{"formula": "ordered W₀.₇₅Mo₀.₂₅O₃", "sg": "P4", "xc": "PBE0@PBE", "theoretical E_gap [eV]": 2.7}
{"formula": "PbGa", "sg": "R3̄m", "xc": "optB86b-vdW", "DOS near E_F (about ±0.2 eV) [states/eV per atom]": 0.455, "mean carrier speed at the Fermi energy [10⁵ m/s]": 12.15}
{"formula": "AlB₂As₃", "sg": "P6̄m2", "xc": "r2SCAN meta-GGA", "DOS near E_F (about ±0.4 eV) [states/eV per atom]": 0.248}
{"formula": "EuPbTe₂", "sg": "R3̄m", "case": "+1.6% uniaxial strain parallel to [0001]", "xc": "GGA-PBE", "a [Å]": 4.621, "unit cell dimension c [Å]": 23.22, "crystallographic density D_x [g/cm3]": 7.127, "average distance from each atom to its closest neighbor [Å]": 3.291, "smallest first-neighbour distance of lead [Å]": 3.306, "longest Pb bond length in the first coordination shell [Å]": 3.306}
{"formula": "Ca2ScVO6", "sg": "I4/m", "case": "+2% biaxial strain in the (001) plane", "xc": "GGA-PBE", "a [Å]": 5.554, "unit cell dimension c [Å]": 7.800, "crystallographic density D_x [g/cm3]": 3.755, "average distance from each atom to its closest neighbor [Å]": 2.020, "smallest first-neighbour distance of oxygen [Å]": 1.854, "longest O bond length in the first coordination shell [Å]": 2.119}
{"formula": "MnZn₂Te₃", "sg": "Cm", "case": "-0.8% uniaxial strain parallel to [100]", "xc": "PET-OMat-S (machine-learned potential)", "average volume per atom [A^3/atom]": 30}
{"formula": "Fe₄PbMn₃O₁₂", "sg": "Immm", "xc": "PBE+U", "formation energy [eV/atom]": -1.7}
{"formula": "VHfS₂Se₂", "case": "two-dimensional crystal", "xc": "GGA-PBE", "magnetization M [Bohr magnetons per atom]": 0.2}
{"formula": "VMn₂Tl", "sg": "Fm3̄m", "xc": "BLYP", "remark": "doubtful", "DOS near E_F (about ±0.2 eV) [states/eV per atom]": 0.739, "mean carrier speed at the Fermi energy [10⁵ m/s]": 3.025, "electron spin polarization in an energy window around E_F [%]": -16.07, "largest on-site spin moment [μB]": 3.254}
{"formula": "ordered W₀.₅Mo₀.₅SSe", "sg": "P3m1", "case": "biaxial ε_∥ = -2%, (0001) plane", "xc": "r2SCAN+rVV10", "theoretical minimum direct band gap [eV]": 1.280, "experimental value": "W0.5Mo0.5SSe (alloy, P63/mmc): optical gap 1.74 eV (nanostructure, UV-Vis absorbance)"}
{"formula": "LaMnSi₂", "sg": "Cmcm", "case": "biaxial ε_∥ = -3%, (100) plane", "xc": "GGA-PBEsol", "magnetization M [Bohr magnetons per atom]": 0.4, "experimental value": "unstrained LaMnSi2 (Cmcm): saturation moment per atom 0.45 μB (powder, 4.2 K, magnetisation extrapolated to infinite field)"}
{"formula": "AuIn", "sg": "P3m1", "xc": "SCAN", "DOS near E_F (about ±0.2 eV) [states/eV per atom]": 0.360, "mean carrier speed at the Fermi energy [10⁵ m/s]": 9.316}